First-principles data

cubic NbCsO3 by vdW-DF-cx → theoretical direct band gap 1.274 eV
SnSi3 (Fmm2), +2% uniaxial strain along [001] by DFT (PBEsol) → theoretical band gap E_g 0.00 eV
HfTiOs2As2 (Amm2), -1% biaxial strain in the (100) plane by DFT (PBEsol) (remark: doubtful: the average over energy may be far from the value at the Fermi level itself, and can even change the other way) → density of states within about 0.4 eV of the Fermi energy 0.537 states/eV per atom
VInSr2S6 (No. 25) by r2SCAN meta-GGA → V/N 24.8 Å^3/atom
Al2Co3Rh3 (No. 187) by revPBE → density of states within about 0.2 eV of the Fermi energy 1.500 states/eV per atom, degree of spin polarisation around E_F -43.33 %, maximum local spin moment 1.537 Bohr magnetons
LaPb3 (Pm-3m) by r2SCAN meta-GGA → bulk modulus 52 GPa
cubic CdKF3 (No. 221), at 6 GPa by r2SCAN meta-GGA (remark: doubtful) → harmonic average of the effective mass of holes over crystal directions 0.936 m₀
Pt3Bi2Se2 (I213) by DFT (PBE) → E_form -0.31 eV atom⁻¹
GaPtMn (No. 194), -0.8% biaxial strain in the (0001) plane by DFT-LDA → total magnetic moment per atom 1.05 μ_B/atom; vs measured: unstrained GaPtMn (Ni2In type, P63/mmc): saturation moment per atom 1.05 μB (powder, magnetometry)
Ru9Nb2Ta (No. 164), -2.4% biaxial strain in the (10-10) plane, other dimensions held by DFT (PBEsol) → theoretical band gap E_g 0.00 eV
HgNa2I4 (No. 82), +1% biaxial strain in the (001) plane by r2SCAN meta-GGA → theoretical direct band gap 2.649 eV
SrCo2CO (Fmmm) by DFT (PBE) → V/N 15.8 Å^3/atom
GaInTeSe (No. 46), -1% uniaxial strain along [100] by r2SCAN meta-GGA → E_strained − E_unstrained 0.575 meV/atom, uniaxial stress σ (positive in tension) -0.638 GPa
H4CoO2Cl2 (No. 12) by r2SCAN meta-GGA → b 8.380 Å, theoretical density 2.554 g cm⁻³, mean nearest-neighbour distance 1.359 Å, angle between the a and c axes of the conventional cell 99.10 deg; vs measured: a = 7.28, b = 8.552, c = 3.573 Å (298 K, X-ray powder diffraction, on the paper's own axes), density 2.477 g/cm³ (monoclinic)
AgLi5Cl6 (No. 12), -1% biaxial strain in the (010) plane by DFT-LDA → V/N 16.0 Å^3/atom
SnSi4C5 (No. 119) by DFT (PBEsol) → lattice constant a 3.169 Å, lattice parameter c 22.55 Å, theoretical density 4.270 g cm⁻³, mean nearest-neighbour distance 1.922 Å
PdSe (No. 194) by MACE-MPA-0 (machine-learned potential) → shear modulus (VRH average) 7.38 GPa, Young's modulus E in the Hill approximation 21.67 GPa, E − E(P42/m) 71.73 meV/atom
Cd2Cu3Co3N2 (No. 115) by DFT (PBE) → total magnetic moment per atom 0.22 μ_B/atom
MgSnSSe (R3m) by DFT-LDA → V/N 22.1 Å^3/atom
zincblende GaN, +2.4% uniaxial strain along [001] by revPBE+D3 (remark: without LO-TO splitting) → maximum zone-center phonon frequency (no LO-TO splitting) 576 1/cm; vs measured: unstrained GaN (F-43m): highest zone-centre phonon 552 cm⁻¹
IrGe (No. 62), +1% biaxial strain in the (001) plane, other dimensions held by PET-OMat-S (machine-learned potential) → E_strained − E_unstrained 4.012 meV/atom, half-trace of the in-plane stress tensor (compression negative) 3.905 GPa
Y5Sb3 (P63/mcm), -1% uniaxial strain along [1-100] by DFT-LDA → density of states within about 0.4 eV of the Fermi energy 0.765 states/eV per atom
Mo3WTe8 (No. 6) by DFT (PBE) (remark: doubtful: it includes the strain energy of another functional's geometry) → E_form -0.20 eV atom⁻¹
ScTlS2 (P63/mmc), +2.4% biaxial strain in the (10-10) plane by TPSS → V/N 23.9 Å^3/atom
La2Ni2GaAs (Imm2) by WC → density of states within about 0.2 eV of the Fermi energy 0.635 states/eV per atom
CoCuAl2 (P4/mmm) by PET-OMat-S (machine-learned potential) → V/N 12.4 Å^3/atom
GeGa2Te4 (No. 166), +0.8% biaxial strain in the (0001) plane by r²SCAN+rVV10 → theoretical band gap E_g 0.00 eV
hexagonal close-packed Rh, +2.4% uniaxial strain along [11-20] by PET-OMat-S (machine-learned potential) → V/N 14.3 Å^3/atom; vs measured: unstrained Rh (Fm-3m): volume 13.75 Å³/atom (diffraction)
TiZrPb2O6 (No. 99), +0.8% biaxial strain in the (001) plane by DFT (PBEsol) → lattice constant a 4.022 Å, lattice parameter c 8.331 Å, theoretical density 8.003 g cm⁻³, mean nearest-neighbour distance 2.070 Å, shortest bond length from Pb to its first coordination sphere 2.501 Å, longest center-to-vertex distance in the Pb coordination polyhedron 2.544 Å
beta-TaNO, -1.2% uniaxial strain along [001] by DFT (PBE) → theoretical band gap E_g 1.94 eV; vs measured: unstrained TaNO (P21/c): band gap 2.5 eV
InTe, nanosheet by DFT (PBE) → ionization potential 5.03 eV
CuRbO (No. 139), started as I4/m by r2SCAN meta-GGA → E − E(I4/mmm) 0.00 meV/atom